dolomite-type SrMgC2O6, -1% isotropic strain within the (0001) plane by r2SCAN+D3(BJ) (remark: without LO-TO splitting) => highest zone-center phonon 1466 cm⁻¹
W2IrNi [P4/mmm, tetragonal] by GGA-PBEsol (remark: without LO-TO splitting) => highest zone-center phonon 237 cm⁻¹
RbAgTe [P4/nmm, tetragonal] by BEEF-vdW (remark: without LO-TO splitting) => highest zone-center phonon 96 cm⁻¹
Hf2NbBi [P4/mmm, tetragonal] by r²SCAN (remark: without LO-TO splitting) => highest zone-center phonon 199 cm⁻¹
TiPt2Se4Te2 [P-3m1] by rVV10 (remark: without LO-TO splitting) => highest zone-center phonon 248 cm⁻¹
rutile GeO2 [P4_2/mnm, tetragonal] by PET-OMat-S+D3(BJ) (machine-learned potential) (remark: without LO-TO splitting) => highest zone-center phonon 801 cm⁻¹; vs experiment: highest zone-centre phonon 873 cm⁻¹ (rutile-type, 300 K, micro-Raman spectroscopy)
Fe5Sn [Cmmm] by r²SCAN (remark: without LO-TO splitting) => highest zone-center phonon 302 cm⁻¹
ordered K0.25Rb0.75AgSe [I4mm, tetragonal], sheared by +5.4% between the [001] and [110] axes by GGA-PBEsol (remark: without LO-TO splitting) => highest zone-center phonon 146 cm⁻¹
In3GaAl3P7 [R3m, rhombohedral] by r²SCAN (remark: without LO-TO splitting) => highest zone-center phonon 469 cm⁻¹
MgYPdRh [F-43m, cubic] by GGA-PBEsol (remark: without LO-TO splitting) => highest zone-center phonon 254 cm⁻¹
PdAuAgCu [I-4m2, tetragonal] by GGA-PBEsol (remark: without LO-TO splitting) => highest zone-center phonon 210 cm⁻¹
In3N2P [P3m1, trigonal], +1% [11-20] uniaxial strain by r²SCAN (remark: without LO-TO splitting) => highest zone-center phonon 548 cm⁻¹
V2O5 [P-1, triclinic], -1% [100] uniaxial strain by PET-OMat-S+D3(BJ) (machine-learned potential) (remark: without LO-TO splitting) => highest zone-center phonon 973 cm⁻¹; vs experiment: unstrained V2O5 (layered V2O5 (PDF 41-1426), Pmmn): highest zone-centre phonon 996 cm⁻¹ (powder, operando Raman spectroscopy)
Cd5HgS4Te2 [P3m1, trigonal] by r²SCAN (remark: without LO-TO splitting) => highest zone-center phonon 287 cm⁻¹
KSeO4 [P-1, triclinic] by HISS (remark: without LO-TO splitting) => highest zone-center phonon 1056 cm⁻¹
Al3B2As5 [Imm2, orthorhombic], -3% isotropic strain within the (100) plane by r²SCAN (remark: without LO-TO splitting) => highest zone-center phonon 655 cm⁻¹
RhAgCu2 [Fm-3m, cubic] by GGA-PBEsol (remark: without LO-TO splitting) => highest zone-center phonon 216 cm⁻¹
CuAl2SeTe3 [P1] by r²SCAN (remark: without LO-TO splitting) => highest zone-center phonon 346 cm⁻¹
Ga3AlN3As [Pm, monoclinic], cell parameters taken from In3AlN3As by r²SCAN (remark: without LO-TO splitting) => highest zone-center phonon 622 cm⁻¹
In3Al5P6Bi2 [R3m] by GGA-PBEsol (remark: without LO-TO splitting) => highest zone-center phonon 429 cm⁻¹
LaYCN2O2 [P3m1, trigonal], external pressure of 10 GPa by SevenNet-l3i5 (machine-learned potential) (remark: without LO-TO splitting) => highest zone-center phonon 2249 cm⁻¹
Na2CaGeCl6 [R3], at 1 GPa by r²SCAN (remark: without LO-TO splitting) => highest zone-center phonon 248 cm⁻¹
zinc-blende MnN by GGA-PBEsol (remark: without LO-TO splitting) => highest zone-center phonon 515 cm⁻¹
ordered GaP0.6As0.4 [Imm2, orthorhombic] by PET-MAD-S 1.6+D3(BJ) (machine-learned potential) (remark: without LO-TO splitting) => highest zone-center phonon 376 cm⁻¹
Pb4CdS5 [I4/m, tetragonal] by PET-OMat-S (machine-learned potential) (remark: without LO-TO splitting) => highest zone-center phonon 216 cm⁻¹
InGa3AsBi3 [Amm2, orthorhombic], +1% isotropic strain within the (001) plane by MACE-MPA-0+D3(BJ) (machine-learned potential) (remark: without LO-TO splitting) => highest zone-center phonon 215 cm⁻¹
MnFe2Ni [I4/mmm, tetragonal] by r²SCAN (remark: doubtful: it relaxed to a cell whose proportions differ from the given one's by over 8%; without LO-TO splitting) => highest zone-center phonon 303 cm⁻¹
SrPdO3 [P63mc] by HSE (remark: without LO-TO splitting) => highest zone-center phonon 657 cm⁻¹
Sc3VO4Br4 [Fmm2, orthorhombic] by HSE06+D3(BJ) (remark: without LO-TO splitting) => highest zone-center phonon 681 cm⁻¹
Mn4GaAl [Cmmm] by GGA-PBEsol (remark: without LO-TO splitting) => highest zone-center phonon 371 cm⁻¹
MoCu2Al [P4/mmm, tetragonal] by SevenNet-l3i5 (machine-learned potential) (remark: without LO-TO splitting) => highest zone-center phonon 292 cm⁻¹
BaN2 [C2/c], on the lattice of RaN2 by PET-MAD-S 1.6 (machine-learned potential) (remark: without LO-TO splitting) => highest zone-center phonon 1571 cm⁻¹